First-principles data

Formula & Space group & System & Functional & Remark & Calculated band gap [eV] & expt. \\
\hline
Be$_{2}$K$_{2}$PAs & P$\bar{6}$m2 & - & DD-RSH-CAM & - & 1.9 & - \\
Ti2Pt2GeSi & P-4m2 & +2.4% biaxial strain in the (001) plane & PBEsol & - & 0.7 & - \\
orthorhombic BeSiN2 & Pna21 & +0.8% biaxial strain in the (001) plane & evGW0@r²SCAN & - & 7.1 & - \\
In3AlNAs3 & Pmm2 & at 2 GPa & HSE06 & doubtful & 0.2 & - \\
KScSeTe & R3m & - & CAM-B3LYP & - & 4.4 & - \\
ZnBeSi$_{2}$Sb$_{3}$P & P1 & - & r2SCAN & - & 0.9 & - \\
AlIn$_{2}$PTe$_{3}$ & Cm & - & r²SCANh & - & 0.8 & - \\
GaAgZnCa & F$\bar{4}$3m & using the CaMgAgGa cell parameters & PBEsol & - & 0.0 & - \\
ZrPt2SSe5 & P3m1 & - & rVV10 & - & 0.0 & - \\
AlRu & I4$_{1}$/amd & using the RuPt cell parameters & HSE06 & - & 0.0 & unstrained AlRu (Pm-3m): band gap 0 eV (metallic, no gap) \\
MgYZn4 & P6/mmm & - & HISS & - & 0.0 & - \\
CuMn$_{3}$Au$_{8}$ & C2/m & - & r2SCAN & - & 0.0 & - \\
Nb3MoRu2 & Cmmm & - & HISS & - & 0.0 & - \\
In2Se & C2/m & on the lattice of In2Te & HSE06 & - & 0.0 & - \\
Y$_{3}$SbTe$_{2}$ & Immm & - & HSEsol & - & 0.0 & - \\
rocksalt TiC & - & uniaxial strain ∥ [110]: +1% & HSE06 & - & 0.0 & - \\
MoV$_{2}$TaSe$_{6}$ & R3 & P = 5 GPa & WC & doubtful & 0.0 & - \\
MoW$_{5}$ & P$\bar{3}$m1 & using the Ta$_{5}$Mo cell parameters & HSE06 & - & 0.0 & - \\
Cu$_{2}$Rh & Immm & - & HSE06 & - & 0.0 & - \\
Lu$_{2}$MgSiO$_{6}$ & R$\bar{3}$ & - & LAK & - & 6.1 & - \\
anatase-type ZrO$_{2}$ & I4$_{1}$/amd & P = 4 GPa & SCAN & - & 4.5 & ZrO2 (phase not stated) at ambient pressure: band gap 5.6 eV \\
Pb$_{2}$ZnMgAs$_{4}$ & I$\bar{4}$ & using the MgZnSn$_{2}$As$_{4}$ cell parameters & HISS & - & 0.6 & - \\
CsKPdGe2 & P-6m2 & +2% biaxial strain in the (10-10) plane & HSE06 & - & 0.9 & - \\
ZnSiO$_{3}$ ilmenite & - & - & GW (G0W0 from HSE06) & - & 7.0 & - \\
HgGaAlSeTe3 & P1 & - & HSEsol & - & 1.9 & - \\
Zr$_{3}$N$_{2}$ & R3m & - & AM05 & - & 0.0 & - \\
Al$_{3}$PBi$_{2}$ & P3m1 & using the Al$_{3}$PSb$_{2}$ cell parameters & HSE12 & - & 0.5 & - \\
Sr$_{6}$S$_{5}$Se & C2/m & (001) plane strained biaxially by +0.75% & PBEsol & - & 2.2 & - \\
CoNiAl2 & P4/mmm & on the lattice of CoNiZn2 & OFR2 & - & 0.0 & - \\
AlZn$_{2}$CaSi & Imm2 & - & HSEsol & - & 0.0 & - \\
ZnCN$_{2}$ & I$\bar{4}$2d & uniaxial strain ∥ [110]: -1.5% & DD-r²SCANH & - & 6.1 & unstrained ZnCN2 (I-42d): band gap 4.32 eV (indirect gap) \\
ordered Mg$_{0.8}$Zn$_{0.2}$S & I$\bar{4}$m2 & - & HSE06 & - & 4.2 & - \\